1. RaPd6Ga4 (space group P-6m2): r2SCAN ΔHf -0.64 eV per atom
2. hexagonal SrAgP (space group P6_3/mmc, hexagonal): r2SCAN cell volume per atom 23.3 Å^3/atom [lab value: volume = 23.09 Å³/atom (diffraction)]
3. orthorhombic Ac7Rh5 (space group Cmcm, orthorhombic): r2SCAN mass density 9.60 g/cm3, formation energy ΔEcp relative to the most competing phases 53 meV/atom, cohesive energy 4.94 eV per atom, DOS at the Fermi level 0.60 per eV per atom
4. monoclinic Cu3In2GaSe6 (space group C2, monoclinic): HSE06 p-type Fermi surface complexity factor calculated with the HSE06 hybrid functional 1.1, minimum effective mass of holes over all directions at the HSE06 level 0.69 m_e, HSE06-calculated hole mass mh along the highest-mass direction 0.84 m_e, minimum vertical separation between the two highest valence bands near the VBM (HSE06) 0.03 eV, assured Nv*K* for holes (HSE06) 1.1, assured m*_DOS,h (HSE06) 0.81 m_e
5. CsCl-type LaZn (space group Pm-3m), (110) surface: r2SCAN r2SCAN-calculated energy of nondissociative adsorption of NH3 -0.73 eV
6. Sr23MgHf4O32 (space group Cmmm): r2SCAN ΔHf -3.15 eV per atom
7. hexagonal Hf5ZnSb3(0001) slab (space group P6_3/mcm, hexagonal): r2SCAN workfunction 3.46 eV
8. orthorhombic Ga5As3Te3 (space group Pmm2, orthorhombic): r2SCAN+rVV10 elongation of the equilibrium morphology 1.04, flatness of the equilibrium crystal habit 1.08, surface area fraction of the dominant form on the equilibrium crystal shape 43 %, weighted surface energy of the Wulff shape 0.62 J m-2, energy of formation for a particle 5 nanometres in size -0.265 eV per atom, equilibrium morphology sphericity 0.926
9. monoclinic Sc2Ti2O7 (space group C2/m, monoclinic): r2SCAN+rVV10 mass density 3.46 g/cm3, formation energy ΔEcp relative to the most competing phases 25 meV/atom, cohesive energy 7.06 eV per atom
10. chalcopyrite ZnSiP2 (space group I-42d), (101) surface: r2SCAN E_surf 1.05 J m-2
11. Hf3Te2 (space group I4/mmm): rev-vdW-DF2 magnetization M 0.00 μB/atom
12. triclinic Ti7GeNb8Sb8O48(110) slab (space group P1, triclinic): r2SCAN E_surf 0.88 J m-2
13. triclinic Li8Nb2O9 (space group P-1, triclinic): HSE06 magnetization M 0.00 μB/atom
14. tetragonal MgZnS2 (space group P-4m2, tetragonal): HSE06 theoretical band gap 3.86 eV
15. Sr3Zr4Sn(AsO4)8 (space group C2), no spin: r2SCANh mass density 4.30 g/cm3
16. tetragonal La5Ga3O (space group P4/ncc, tetragonal), nonmagnetic calculation: r2SCAN cell volume per atom 27.6 Å^3/atom